Ba2Ni3F10 (C2/m): theory against experiment

### Volume
| source | value | notes |
|---|---|---|
| PBE+U | 13.79 Å³/atom | calculated |
| r2SCAN+U | 13.36 Å³/atom | calculated |
| expt. | 13.36 Å³/atom | diffraction |